WC run on GaAl3B2As6 (space group Cm, No. 8) (remark: doubtful: it includes the strain energy of another functional's geometry) finished: heat of formation = -0.13 eV/atom
PET-MAD-S 1.6 (machine-learned potential) run on orthorhombic lanthanum rhodate finished: atomic volume = 12.5 Å3/atom [lab value: volume = 12.43 Å³/atom (294 K, diffraction)]
r2SCAN meta-GGA run on Sr4Se3S (space group Pm-3m), neutral S vacancy, 32-atom cell finished: theoretical largest E_g near the Fermi energy = 2.333 eV, theoretical electronic gap between occupied and empty levels = 0.244 eV
GGA-PBE run on CoCu3 (space group Cmcm) finished: total magnetic moment per atom = 0.40 Bohr magnetons per atom
GGA-PBE run on Fe2Co5 (space group C2/m, No. 12) finished: total magnetic moment per atom = 1.86 Bohr magnetons per atom
DFT-LDA run on SnBi, slab model of the (001) surface, thickness t ≈ 10 Å finished: theoretical energy band gap = 0.00 eV
GGA-PBE run on ordered NiGe0.5Si0.5 (space group Pmn21, No. 31), (100) surface plane, film 10.1 angstroms in thickness (remark: doubtful: it includes the strain energy of another functional's geometry) finished: surface energy γ = 1.60 J m⁻²
GW (G₀W₀@PBEsol) run on ZrCl4 (zirconium tetrachloride) (space group P2/c, No. 13) finished: theoretical energy band gap = 5.92 eV